With DFT-r2SCAN, we obtain for Ca2SiO4 (Pbam) an atomic volume of 11.0 A^3/atom. When Ca2SiO4 (P21/c) is measured, the volume is 12.36 Å³/atom (diffraction).